At the PBEsol level, cubic rubidium manganese fluoride (-4.5% biaxial strain in the (001) plane, other dimensions held) shows a magnetic moment of 0.00 μ_B/atom. At the revPBE level, NiAs-type magnesium telluride (+2% biaxial strain in the (10-10) plane) shows a static εr of 25.3. As measured, unstrained MgTe (β, wurtzite, P63mc) has a static permittivity of 6.1. According to MACE-MPA-0 (machine-learned potential), MnCoAsCl (space group P3m1) (at 4 GPa) has a V/N of 16.7 Å³ per atom. At the PET-OMat-S (machine-learned potential) level, NiFe2 (space group Fm-3m) shows a V/N of 13.5 Å³ per atom. According to PBE+D3(BJ), HfPtTe4 (space group P2/m) has a frequency of the lowest Γ-point optical mode (negative values denote imaginary frequencies) of -80.05 1/cm. According to PBEsol, SiGe3 (space group P-4m2) has a V/N of 22.0 Å³ per atom. At the PBE level, GeSiO4 (space group Fmmm) (at 8 GPa) shows a theoretical E_gap of 4.61 eV. At the PBEsol level, barium chloride (BaCl2) (space group Pnma) shows a V/N of 28.2 Å³ per atom. When it is measured, the volume is 29.24 Å³/atom (diffraction). According to PBEsol, Ti2WCoSi4 (space group Pm) has a density of states within about 0.2 eV of the Fermi energy of 0.530 states/eV per atom. At the r2SCAN+rVV10 level, NaVO2 (space group C2/m) (+0.8% biaxial strain in the (100) plane) shows a density of states within about 0.4 eV of the Fermi energy of 0.418 states/eV per atom, a maximum spin magnetic moment on a single atom of 1.746 μB, an elastic strain energy of 1.426 meV/atom and an average in-plane stress (tensile positive) of 2.151 GPa. In experiments on unstrained NaVO2 (C2/m), the ordered moment is 0.98 μB (powder, for V). According to PBE+D3(BJ), NbSeTe (space group P-6m2) has an elastic stiffness coefficient c33 of 74.60 GPa and an elastic stiffness coefficient c44 of 10.75 GPa. At the GFN1-xTB (tight binding) level, In2Ga3N5 (space group R3m) (-3.6% biaxial strain in the (0001) plane) shows an elastic strain energy of 21.23 meV/atom and an average in-plane stress (tensile positive) of -6.897 GPa.